Simulation summary

| Compound | Symmetry | Case | Theory | Remark | Result | experiment |
|---|---|---|---|---|---|---|
| GePbCSn | Pmm2 | - | SevenNet-0 (machine-learned potential) | doubtful: it relaxed to a cell whose proportions differ from the given one's by over 8% | volume per atom 24.2 Å³/atom | - |
| GaAs (gallium(III) arsenide) | P6₃/mmc | - | DFT-PBE | - | N(E) within ~0.2 eV of EF 0.416 states/eV per atom | - |
| CeAgSb₂ | P4/nmm | - | DFT (LDA) | - | total magnetic moment per atom 0.13 μB/atom | saturation moment per atom 0.1 μB (tetragonal ZrCuSi2 type, single crystal, 2 K, SQUID magnetometry) |
| FeCo₃PtNi₃ | P4̄m2 | - | vdW-DF-cx | - | total magnetic moment per atom 1.23 μB/atom | - |
| Th₂N₂Se | I4/mmm | - | DFT (LDA) | - | static relative permittivity 38.7 | - |
| Ge₂SSe | Pmn2₁ | ε_[100] = -0.5%, uniaxial | HSE06@PBE | - | calculated minimum direct band gap 1.682 eV | unstrained Ge2SSe (alloy, Pnma): smallest direct gap 1.38 eV (polarised absorption and photoreflectance) |
| Cd₂AsI | P6̄m2 | - | revTPSS | - | N(E) within ~0.2 eV of EF 0.212 states/eV per atom; mean Fermi velocity ⟨vF⟩ 4.771 10⁵ m/s | - |
| rocksalt carborundum | - | - | TPSS | doubtful: it includes the strain energy of another functional's geometry | formation energy per atom 0.33 eV/atom | SiC (phase not stated): formation enthalpy -15 kcal/mol, or -0.325 eV/atom (298 K) |